First-principles data

When HfMn6Sn4Ge2 (P6/mmm) is calculated with optB86b-vdW, the net spin moment is 0.94 μB per atom.
We ran DFT-PBEsol on SbFeO3 (R3c, rhombohedral) (biaxial ε∥ = -0.5%, (0001) plane) (remark: doubtful) and found that its calculated E_gap is 0.98 eV.
We ran revPBE on VAlO3 (R32, rhombohedral) (+3% uniaxial strain parallel to [11-20]) and found that its mean density of states in a window of roughly ±0.2 eV centred on EF is 0.486 states/eV per atom, its spin polarisation of the electronic states near the Fermi level is 100 % and its maximum spin magnetic moment on a single atom is 1.825 Bohr magnetons.
We ran PBE+U on a 2D sheet of FeGaO2Cl2 and found that its net spin moment is 0.00 μB per atom.
Experimentally, NiB (Cmcm) has a density of 7.195 g/cm³ (X-ray). We ran DFT-PBE on NiB (Pm-3m, cubic) and found that its ρ is 7.241 g/cm^3, its nearest-neighbor distance averaged over all atoms is 2.179 Å, its unit-cell edge length a is 2.517 Å and its average distance from the B site to its 8 nearest neighbors is 2.179 Å.
We ran DFT-r2SCAN on a 2D sheet of WS2 (+1% in-plane biaxial strain) and found that its electron affinity is 4.17 eV.
We ran GW (G0W0@LDA) on Al3P2As (P3m1, trigonal) (-2.4% uniaxial strain parallel to [0001]) and found that its calculated minimum direct energy gap is 2.769 eV.
When Y2Co3Al9 (Cmcm) is measured, the volume is 15.83 Å³/atom (diffraction). We ran DFT-PBE on Y2Co3Al9 (Cmcm) and found that its cell volume per atom is 15.8 Å³ per atom.